DFT-PBEsol gives RuCoNiSi6 (I4mm, no. 107) (pressure: 6 GPa) an average volume per atom of 12.9 Å^3/atom.

DFT-PBEsol predicts that a sheet of Bi2SeTe2 (+2% uniaxial strain in its plane, at right angles to a shortest lattice vector) (remark: doubtful) has an E_vac − E_VBM of 5.97 eV.

MACE-MPA-0 (machine-learned potential) predicts that Sn4ZnSe5 (I4/mmm) (at 3 GPa) has an average volume per atom of 24.8 Å^3/atom.

DFT-PBEsol predicts that a sheet of MoSSe (+3% biaxial strain in its plane) has a minimum optical phonon frequency ω_min at the Γ point (imaginary modes negative) of 202.2 cm⁻¹.

DFT (LDA) predicts that PbSnO2 (P4mm) (+1% uniaxial strain along [110]) has a theoretical band gap of 0.47 eV.

DFT-PBEsol gives Pb2SnSSe2 (Immm, no. 71) (-1.5% [100] uniaxial strain) a unit-cell parameter a of 4.159 Å, a cell parameter along the b axis of 6.005 Å, a unit-cell parameter c of 12.82 Å, a ρ of 7.497 g/cm^3, a mean nearest-neighbour distance of 2.944 Å and a d_min(Se–first shell) of 2.956 Å.

DFT-PBE predicts that ZnMn2S4 (Fd-3m, no. 227) (remark: doubtful) has a formation energy per atom of -0.64 eV/atom.

PBE+D4 predicts that Al2PAs (R3m) (+1.5% uniaxial strain along [11-20]) has an average volume per atom of 21.7 Å^3/atom.

SCAN predicts that LaScB2O6 (R-3) (+1.5% uniaxial strain along [11-20], other dimensions held) has a theoretical direct band gap of 5.242 eV.

DFT-HSE06 predicts that a two-dimensional crystal of PdSeO3 has an EA of 3.55 eV.

DFT-PBE gives ordered Mg0.125Zn0.875S (P3m1, no. 156) ((0001) plane strained biaxially by +2%) a lattice strain perpendicular to the (0001) planes of -1.222 %.

DFT-PBEsol predicts that HfTiO2S2 (Cmmm, no. 65) has a ρ of 5.870 g/cm^3, a mean nearest-neighbour distance of 2.162 Å, a unit-cell parameter a of 6.699 Å, a cell parameter along the b axis of 8.663 Å, a unit-cell parameter c of 3.144 Å and a ⟨dNN⟩ (Hf site, 2-fold coordination) of 2.123 Å.

DFT-PBE gives Mg2CdZn3O6 (P3m1, no. 156) ((0001) plane strained biaxially by +1%) a unit-cell parameter a of 3.374 Å, a unit-cell parameter c of 16.02 Å, a ρ of 4.764 g/cm^3, a mean nearest-neighbour distance of 2.015 Å, a d_min(Cd–first shell) of 2.166 Å and a longest Cd–neighbour distance in the first coordination sphere of 2.267 Å.

DFT-PBEsol predicts that Pb2YTaF12 (C222, no. 21) (remark: doubtful) has a harmonic average of the effective mass of holes over crystal directions of 1.062 m_e.

PET-OMat-S (machine-learned potential) gives TiCoNiSi6 (P3m1, no. 156) (remark: without LO-TO splitting) an ω_max(Γ) of 394 cm⁻¹.

PET-OMat-S (machine-learned potential) gives CaPd2As2 (I4/mmm, no. 139) ((001) plane strained biaxially by -3%) an E(ε) − E(0) of 11.49 meV per atom and a ⟨σ∥⟩ (tension positive) of -3.095 GPa.

GLLB-SC gives ordered W0.25Mo0.75Te2 (Pmm2, no. 25) (remark: doubtful) an electron effective mass m* of 0.50 m_e.

DFT-PBE predicts that Hf2ZrNbS8 (P-3m1, no. 164) has a density of states within about 0.4 eV of the Fermi energy of 0.211 states/eV per atom.

DFT-PBE predicts that L12 Ni3Pd (Pm-3m) (remark: doubtful: it includes the strain energy of another functional's geometry) has a formation energy per atom of 0.05 eV/atom.

DFT-PBEsol predicts that AlBN2 (P3m1) has a theoretical band gap of 3.81 eV.

DFT-r2SCAN gives AgBiI4 (Imma, no. 74) (shear strain of +4.5% between the [100] and [001] directions) (remark: doubtful) a harmonic average of the effective mass of holes over crystal directions of 1.209 m_e.

DFT-PBE predicts that NiAs-type CuSn has a minimum optical phonon frequency ω_min at the Γ point (imaginary modes negative) of 105.7 cm⁻¹.

DFT-HSE06 gives BaAl2ZrO6 (R32) (at 6 GPa) a theoretical band gap of 4.61 eV.

DFT-PBE gives ScF3 (Pm-3m, no. 221) (remark: without LO-TO splitting) an ω_max(Γ) of 432 cm⁻¹. As measured, it has a highest zone-centre phonon of 520 cm⁻¹ (powder, infrared absorption band).

PET-OMat-S (machine-learned potential) predicts that L11 NiCu has an average volume per atom of 11.2 Å^3/atom.

rev-vdW-DF2 gives NbPt3S4Se4 (P2/m, no. 10) (remark: doubtful: it includes the strain energy of another functional's geometry) a formation energy per atom of -0.46 eV/atom.

PET-OMat-S (machine-learned potential) predicts that CdPt7 (Fm-3m, no. 225) (remark: without LO-TO splitting) has an ω_max(Γ) of 202 cm⁻¹.

MACE-MPA-0 (machine-learned potential) predicts that FeNi3S8 (R-3, no. 148) (remark: without LO-TO splitting) has an ω_max(Γ) of 387 cm⁻¹.

DFT-PBEsol gives LaTaO2Te2 (R-3m, no. 166) a formation energy per atom of -1.45 eV/atom.

PET-OMat-S (machine-learned potential) predicts that CuZr2 (I4/mmm) has a minimum optical phonon frequency ω_min at the Γ point (imaginary modes negative) of 126.2 cm⁻¹.

DFT-PBEsol gives InB2N3 (Cmc21, no. 36) (+1.5% (100) biaxial strain, out-of-plane dimension fixed) an E(ε) − E(0) of 8.433 meV per atom and a ⟨σ∥⟩ (tension positive) of 10.53 GPa.

DFT-HSE06 gives MgIn2Te4 (I-4, no. 82) (keeping the CdIn2Te4 lattice) a theoretical band gap of 1.89 eV.